| formula | symmetry | case | theory | remark | result | measured |
|---|---|---|---|---|---|---|
| GeBi2Te4 | R-3m | - | HISS | - | calculated largest energy gap near the Fermi level 1.129 eV; calculated ε(lowest unoccupied) − ε(highest occupied) 1.129 eV | band gap 0.23 eV |
| RaSrBr4 | R-3m | neutral Sr vacancy, 24-atom cell | ωB97X | doubtful: a hybrid seldom loses a moment, so this one has probably kept a false state from its start | calculated largest energy gap near the Fermi level 5.626 eV; total spin magnetic moment of the cell 0.000 Bohr magnetons; largest local spin magnetic moment μ_spin 0.000 Bohr magnetons | - |
| Mg2Cd4HgSe7 | R3m | As substituting for Se (site 3 of 7), 1 in 28 | sX-LDA | doubtful | calculated largest energy gap near the Fermi level 0.776 eV; total spin magnetic moment of the cell 0.000 Bohr magnetons; largest local spin magnetic moment μ_spin 0.000 Bohr magnetons | - |
| Bi₂GeO₅ | #8 | - | DFT-PBEsol | - | calculated largest energy gap near the Fermi level 1.988 eV; calculated ε(lowest unoccupied) − ε(highest occupied) 1.988 eV | Bi2GeO5 (orthorhombic, Cmc21): optical gap 3.35 eV (powder, nanostructure, from absorption edge near 370 nm, nanosheet microflowers, UV-vis diffuse reflectance) |
| BeZn₆S₄Te₃ | #8 | - | DFT-HSE06 | - | calculated largest energy gap near the Fermi level 2.001 eV; calculated ε(lowest unoccupied) − ε(highest occupied) 2.001 eV | - |
| Mg₂Mo₃O₈ | #186 | vanadium substitutional on molybdenum, site fraction 1/6 | r2SCAN+D3(BJ) | doubtful: the cells may differ in a second way, such as a distortion that only some of them made, so their differences needn't come from the stated change | calculated largest energy gap near the Fermi level 0.372 eV; calculated ε(lowest unoccupied) − ε(highest occupied) 0.372 eV | - |
| Rb₂TiCl₄Br₂ | #139 | selenium substitutional on chlorine (Se_Cl), site fraction 1/16 | N12-SX | - | calculated largest energy gap near the Fermi level 1.822 eV; calculated ε(lowest unoccupied) − ε(highest occupied) 1.822 eV; total spin magnetic moment of the cell 1 Bohr magnetons; largest local spin magnetic moment μ_spin 0.543 Bohr magnetons | - |
| Mg₂AgGaSe₄ | #121 | - | DFT-HSE06 | - | calculated largest energy gap near the Fermi level 2.526 eV; calculated ε(lowest unoccupied) − ε(highest occupied) 2.526 eV | - |
| delafossite AgGaO₂ | #166 | ruthenium substitutional on gallium (Ru_Ga), site fraction 1/7 | DFT-HSE06 | doubtful | calculated largest energy gap near the Fermi level 1.469 eV | undoped AgGaO2 (α, delafossite, R-3m): band gap 2.38 eV |
| breyite (CaSiO₃) | - | yttrium substitutional on calcium (Y_Ca) (site 1 of 3), site fraction 1/6 | vdW-DF-C09 | - | calculated largest energy gap near the Fermi level 4.676 eV; calculated ε(lowest unoccupied) − ε(highest occupied) 0.000 eV | - |
| CaSnN₂ | #122 | neutral tin interstitial (Snᵢ), periodic cell with 32 atoms | DFT-HSE06 | - | calculated largest energy gap near the Fermi level 1.242 eV; calculated ε(lowest unoccupied) − ε(highest occupied) 1.242 eV | undoped CaSnN2 (R-3m): band gap 2.3 eV (UV-vis diffuse reflectance) |
| BaScAgS₂Se | #63 | cobalt substitutional on silver (Co_Ag), site fraction 1/6 | DFT-HSE06 | doubtful | calculated largest energy gap near the Fermi level 1.189 eV | - |
| HfPt₃Se₈ | - | iron substitutional on platinum (Fe_Pt) (site 2 of 2) in a sheet, site fraction 1/9 | HISS | doubtful: the moment doesn't fit the electron count, so bands are partly filled on this k-mesh | calculated largest energy gap near the Fermi level 1.336 eV; calculated ε(lowest unoccupied) − ε(highest occupied) 0.000 eV; total spin magnetic moment of the cell 1.414 Bohr magnetons; largest local spin magnetic moment μ_spin 1.348 Bohr magnetons | - |
| HgCrF₆ | #148 | neutral chromium-site vacancy (V_Cr), periodic cell with 32 atoms | B1WC | doubtful | calculated largest energy gap near the Fermi level 0.613 eV | - |
| CsClF₆ | #148 | - | DFT-HSE06 | - | calculated largest energy gap near the Fermi level 4.811 eV; calculated ε(lowest unoccupied) − ε(highest occupied) 4.811 eV | - |
| ZnMoO4 | P2/c | Ta substituting for Mo, 1 in 4 | DFT-HSE06 | - | calculated largest energy gap near the Fermi level 3.195 eV; calculated ε(lowest unoccupied) − ε(highest occupied) 0.000 eV; total spin magnetic moment of the cell 1 Bohr magnetons; largest local spin magnetic moment μ_spin 0.178 Bohr magnetons | undoped ZnMoO4 (P2/c): band gap 3.17 eV (powder, diffuse reflectance) |
| stannite-type Cu₂ZnSiS₄ | - | indium substitutional on zinc (In_Zn), site fraction 1/4 | DFT-r2SCAN | - | calculated largest energy gap near the Fermi level 0.786 eV; calculated ε(lowest unoccupied) − ε(highest occupied) 0.000 eV | undoped Cu2ZnSiS4 (orthorhombic, wurtzite-derived, Pmn21): band gap 3.04 eV |
| Cd₂HgSe₃ | #8 | neutral selenium interstitial (Seᵢ), periodic cell with 30 atoms | DD-r2SCANH | - | calculated largest energy gap near the Fermi level 1.125 eV; calculated ε(lowest unoccupied) − ε(highest occupied) 1.125 eV | - |
| wolframite-type ZnWO₄ | - | ruthenium substitutional on tungsten (Ru_W), site fraction 1/4 | DFT (LDA) | - | calculated largest energy gap near the Fermi level 1.238 eV; calculated ε(lowest unoccupied) − ε(highest occupied) 0.072 eV | - |
| CsAuC₂ | #123 | - | DD-RSH-CAM | - | calculated largest energy gap near the Fermi level 3.990 eV; calculated ε(lowest unoccupied) − ε(highest occupied) 3.990 eV | - |
| Ca2Al2O5 | Ima2 | Pd substituting for Ca, 6.25% Pd | DFT-HSE06 | - | calculated largest energy gap near the Fermi level 2.761 eV; calculated ε(lowest unoccupied) − ε(highest occupied) 2.761 eV; total spin magnetic moment of the cell 2 Bohr magnetons; largest local spin magnetic moment μ_spin 1.369 Bohr magnetons | - |
| thortveitite-type In2Ge2O7 | C2/m | Se substituting for Ge, 1 in 8 | DFT-HSE06 | doubtful: this method may have relaxed the cell to another structure than the given one | calculated largest energy gap near the Fermi level 2.281 eV; calculated ε(lowest unoccupied) − ε(highest occupied) 2.281 eV | undoped In2Ge2O7 (C2/m): band gap 4.43 eV |
| K₅AuBi₂ | #166 | neutral potassium-site vacancy (V_K) (next to 6 Bi and 8 K), periodic cell with 32 atoms | B1WC | doubtful | calculated largest energy gap near the Fermi level 0.532 eV; total spin magnetic moment of the cell 1 Bohr magnetons | - |
| FePO4 | P-1 | neutral Fe vacancy, 36-atom cell | r2SCAN+rVV10 | doubtful | calculated largest energy gap near the Fermi level 0.716 eV | - |